formula & space group & system & measured & method & remark & highest-frequency Γ mode without LO–TO splitting [cm^-1] \\
\hline
NiSiP₂ & P-4m2 & - & - & LDA & without LO-TO splitting & 537 \\
Sn4SiS4Se6 & P3m1 & - & - & rVV10 & without LO-TO splitting & 405 \\
TiRhAl₂ intermetallic & P-6m2 & on the lattice of TiAgAl2 & - & r²SCAN & without LO-TO splitting & 285 \\
Al2SbAs & P4/mmm & -1.2% uniaxial strain along [110] & - & HSE06 & without LO-TO splitting & 282 \\
TaPt₈ intermetallic & I4/mmm & +1.6% uniaxial strain along [100] & - & EAM (force field) & without LO-TO splitting & 144 \\
ordered MgSe₀.₄Te₀.₆ & I-4m2 & on the lattice of Mg5S2Te3 & - & r²SCAN & without LO-TO splitting & 316 \\
AlGaZnS₂O₂ & C2 & +2% biaxial strain in the (001) plane & - & r²SCAN & without LO-TO splitting & 686 \\
La₂Pt₂Al intermetallic & Immm & - & - & MACE-MPA-0 (machine-learned potential) & without LO-TO splitting & 269 \\
ordered PbZnS₀.₅TeSe₀.₅ & Pm & - & - & BEEF-vdW & without LO-TO splitting & 248 \\
BaCaGa intermetallic & P4/nmm & - & - & HSE06 & without LO-TO splitting & 179 \\
cesium molybdenum fluoride (Cs₂MoF₅) & P4/mmm & - & - & LDA & not the ground state; without LO-TO splitting & 553 \\
Ti₈Mo₂NiPt intermetallic & I4/mmm & - & - & GGA-PBEsol & without LO-TO splitting & 290 \\
alpha-SnSe & Pnma & -0.8% uniaxial strain along [100] & - & LDA & without LO-TO splitting & 186 \\
TeSe₃O & P1 & -2% biaxial strain in the (010) plane & - & MACE-MPA-0 (machine-learned potential) & without LO-TO splitting & 522 \\
niobium telluride (Nb₃Te₂) & I4/mmm & - & - & HSE06+D3(BJ) & without LO-TO splitting & 290 \\
AlGa₃NAs₃ & Pm & +1% biaxial strain in the (001) plane & - & MACE-MPA-0+D3(BJ) (machine-learned potential) & without LO-TO splitting & 433 \\
Mg2Pd2Ga & Immm & - & - & GGA-PBEsol & without LO-TO splitting & 292 \\
rock-salt InN & Fm-3m & -2.4% biaxial strain in the (110) plane & InN (F-43m): highest zone-centre phonon = 457 cm⁻¹ (film, Raman scattering) & HSE06 & without LO-TO splitting & 369 \\
cubic CaGeO₃ perovskite & Pm-3m & - & - & r²SCAN & without LO-TO splitting & 713 \\
Ti₄PtLi intermetallic & P4/mmm & -2.4% biaxial strain in the (110) plane & - & PET-OMat-S (machine-learned potential) & without LO-TO splitting & 400 \\
alpha-PbO2 & Pbcn & +0.5% uniaxial strain along [100] & unstrained PbO2 (P42/mnm): highest zone-centre phonon = 653 cm⁻¹ (Raman) & GGA-PBEsol & without LO-TO splitting & 596 \\
Sc4BiSb3S4 & I4mm & - & - & GGA-PBEsol & without LO-TO splitting & 312 \\
CuPN2 & I-42d & -1.2% uniaxial strain along [001] & - & r²SCAN & without LO-TO splitting & 1024 \\
cesium sodium sulfide (CsNaS) & P-6m2 & - & - & GGA-PBEsol & without LO-TO splitting & 247 \\